DFT results

Mn-Ir-Co compound Mn₂IrCo [C2/m, monoclinic], +3% (001) biaxial strain, out-of-plane dimension fixed; DFT (PBEsol) (remark: not the ground state; doubtful); magnetization M: 0.5 μ_B/atom
AlB₂P₃ [P3m1, trigonal], uniaxial strain ∥ [0001]: -0.5%; HSE06@PBE; calculated band gap E_g: 1.0 eV
titanium niobium nitride (Ti₃NbN₄) [I4/mmm, tetragonal], +1% (110) biaxial strain; DFT (PBE); unit-cell parameter a: 4.305 angstrom; unit-cell edge length c: 8.674 angstrom; mass density: 6.045 g cm⁻³; average nearest-neighbor distance ⟨d_NN⟩: 2.144 angstrom; min. Ti–1NN distance: 2.130 angstrom; distance from Ti to its farthest first-shell neighbor: 2.169 angstrom
GaAl2P3 [P-3m1]; vdW-DF2; formation energy per atom: -0.2 eV/atom
Na3BrI2 [P-3m1], +3% biaxial strain in the (0001) plane; PET-OMAD-S (machine-learned potential); strain energy E_s: 4.383 meV atom⁻¹; average in-plane stress (σ_xx + σ_yy)/2 (tensile > 0): 0.741 GPa
PbCl₂ (lead chloride), 2D sheet, in the unit cell of PbBr₂; DFT-LDA; electron affinity: 4.6 eV
Ge₅SnN₈ [I-4, tetragonal]; HSE06@PBE; calculated band gap E_g: 2.9 eV
B₅P₂As₂Sb [I-4m2, tetragonal]; DFT (PBEsol); frequency of the lowest Γ-point optical mode (negative values denote imaginary frequencies): 116.7 1/cm
Fe3Co5 [Pmm2], +1.6% biaxial strain in the (010) plane; DFT (r2SCAN); density of states within about 0.2 eV of the Fermi energy: 1.000 states/eV per atom; spin polarization near E_F: -75.13 %; maximum local spin moment: 2.710 Bohr magnetons
lanthanum magnesium germanide (LaMg₂Ge₂) [P-3m1, trigonal], in the unit cell of LaAl₂Ge₂; RPBE; density of states within about 0.2 eV of the Fermi energy: 0.509 states/eV per atom
Pb2SnGeF8 [P4mm]; r²SCAN+rVV10 (remark: doubtful); effective mass of electrons: 1.12 m_e
cadmium manganese telluride (CdMnTe₂) [Cm, monoclinic]; DFT (PBEsol); mean atomic volume: 32 Å³/atom
WGeSi [I4mm, tetragonal], +1.5% (001) biaxial strain; DFT (PBEsol); mean atomic volume: 15 Å³/atom
WMoSe₃Te, 2D sheet, uniaxial strain ε_yy = -0.75%, y in-plane and ⊥ shortest lattice vector; DFT (PBEsol) (remark: doubtful); IP: 5.3 eV
Ba2ZnMoO6 [Fm-3m], -0.75% biaxial strain in the (001) plane; MACE-MPA-0 (machine-learned potential); strain energy E_s: 0.578 meV atom⁻¹; average in-plane stress (σ_xx + σ_yy)/2 (tensile > 0): -0.931 GPa
KSrCO₃F [P-6m2, hexagonal], uniaxial strain ∥ [0001]: +1.5%; DFT (PBE); strain energy E_s: 0.956 meV atom⁻¹; uniaxial normal stress (compression negative): 1.194 GPa
RbI [Fm-3m], on the lattice of RbBr; DFT (PBE); average ε_∞: 3.027; long-wavelength refractive index n_∞ averaged over polarisation directions: 1.740; birefringence n_∥ − n_⊥ relative to the optic axis: 0.000 [experimental value: unstrained RbI (Fm-3m): electronic permittivity 2.6, refractive index 1.6474 (at 589.3 nm)]
cobalt nickel silicide (Co₂Ni₃Si₁₀) [Immm, orthorhombic], +1% (001) biaxial strain; PET-OMat-S (machine-learned potential); strain energy E_s: 1.835 meV atom⁻¹; average in-plane stress (σ_xx + σ_yy)/2 (tensile > 0): 2.162 GPa
Au2SrSnO4 [P-3m1], +3.6% biaxial strain in the (10-10) plane, other dimensions held; DFT-LDA (remark: doubtful: the average over energy may be far from the value at the Fermi level itself, and can even change the other way); density of states within about 0.2 eV of the Fermi energy: 0.739 states/eV per atom
orthorhombic zinc silicon nitride [Pna2₁, orthorhombic]; DFT (PBEsol); directionally averaged hole effective mass (harmonic mean): 1.186 m_e
InF3 [Pm-3m]; AM05; mean atomic volume: 18 Å³/atom [experimental value: InF3 (R-3c): volume 15.19 Å³/atom (diffraction)]
LuNbP₂I₂ [Pm, monoclinic], +1.5% (100) biaxial strain; PBE+D3(BJ); unit-cell parameter a: 6.155 angstrom; lattice parameter b: 3.867 angstrom; unit-cell edge length c: 6.799 angstrom; mass density: 5.989 g cm⁻³; average nearest-neighbor distance ⟨d_NN⟩: 2.628 angstrom; min. I–1NN distance: 2.992 angstrom
BaZrO₂I₂ [P4mm, tetragonal]; DFT (r2SCAN); calculated band gap E_g: 1.4 eV
Na₃H₆NbO₇ [R3, rhombohedral], in the unit cell of Na₃H₆VO₇; PBE0; calculated band gap E_g: 7.0 eV
CaMg2Sb2 [P-3m1]; GLLB-SC; effective mass of electrons: 0.33 m_e
CsRbCu₂Hf₂N₄ [I-42m, tetragonal]; DFT (PBE); unit-cell parameter a: 5.353 angstrom; unit-cell edge length c: 13.55 angstrom; mass density: 6.485 g cm⁻³; average nearest-neighbor distance ⟨d_NN⟩: 2.296 angstrom; min. Cu–1NN distance: 2.094 angstrom; distance from Cu to its farthest first-shell neighbor: 2.163 angstrom
cubic barium stannate; DFT (PBE); mean atomic volume: 15 Å³/atom [experimental value: volume 13.87 Å³/atom (diffraction)]
barium strontium vanadium sulfide (BaSrV₂S₆) [P-6m2, hexagonal]; MACE-MPA-0 (machine-learned potential); mean atomic volume: 22 Å³/atom
LiAsSe₂ [C2/m, monoclinic]; DFT (PBEsol) (remark: without LO-TO splitting); maximum zone-center phonon frequency (no LO-TO splitting): 270 1/cm
Sc₂Te₃ (scandium(III) telluride), 2D sheet; hybrid DFT (HSE06); IP: 5.8 eV
YIr2Si2 [I4/mmm], at 3 GPa; DFT (r2SCAN); mean atomic volume: 16 Å³/atom [experimental value: YIr2Si2 (P4/nmm) at ambient pressure: volume 16.12 Å³/atom (293 K, diffraction)]
GeSiO₄ [Cmmm, orthorhombic], +1% (001) biaxial strain; PBE+D3(BJ); strain energy E_s: 2.056 meV atom⁻¹; average in-plane stress (σ_xx + σ_yy)/2 (tensile > 0): 4.136 GPa